Q: What does PET-MAD-S 1.6 (machine-learned potential) give for Nb<sub>2</sub>O<sub>10</sub>TaV in Pm (at 12 GPa)?
A: The volume per atom is 12.6 Å^3/atom.

Task: estimate the r²SCAN+rVV10 result for C<sub>3</sub>Ge<sub>2</sub>PbSi<sub>4</sub> in R3m (at 6 GPa).
Answer: volume per atom 14.3 Å^3/atom

Q: What does DFT-PBEsol give for Co<sub>4</sub>NbTi in F-43m (+3.6% biaxial strain in the (111) plane)?
A: The volume per atom is 12.6 Å^3/atom.

Task: estimate the DFT-PBE result for Ge<sub>3</sub>Sn<sub>2</sub> in R-3m (+0.8% biaxial strain in the (0001) plane).
Answer: volume per atom 29.1 Å^3/atom

Q: What does DFT-PBEsol give for BaSrZr2O6 in I-42m?
A: The volume per atom is 14.2 Å^3/atom.

Q: What does PBE+D3(BJ) give for AgBiSCl2 in Cmcm?
A: The volume per atom is 23.7 Å^3/atom.
As measured, AgBiSCl2 (Cmcm) has a volume of 24.02 Å³/atom (diffraction).

Task: estimate the DFT (LDA) result for HgZnPI in Pmm2 (+2% biaxial strain in the (001) plane).
Answer: volume per atom 27.4 Å^3/atom

Task: estimate the CHGNet 0.3.0 (machine-learned potential) result for zinc-blende ZnS in F-43m (-0.5% biaxial strain in the (111) plane).
Answer: volume per atom 20.1 Å^3/atom
Experimentally, unstrained ZnS (F-43m) has a volume of 19.09 Å³/atom (diffraction).

Task: estimate the DFT-PBE result for B<sub>2</sub>Mo in P6<sub>3</sub>/mmc (+4.5% biaxial strain in the (11-20) plane).
Answer: volume per atom 10.2 Å^3/atom
When unstrained B2Mo (P6/mmm) is measured, the volume is 8.36 Å³/atom (diffraction).

Task: estimate the EAM (force field) result for Co<sub>9</sub>Mo in P-6m2 (+1.6% biaxial strain in the (0001) plane).
Answer: volume per atom 12.0 Å^3/atom

Task: estimate the DFT-r2SCAN result for N<sub>2</sub>NbTa in P3m1.
Answer: volume per atom 13.1 Å^3/atom

Q: What does AM05 give for TaTe<sub>2</sub> in Pa-3?
A: The volume per atom is 25.9 Å^3/atom.
In experiments on TaTe2 (C2/m), the volume is 26.32 Å³/atom (diffraction).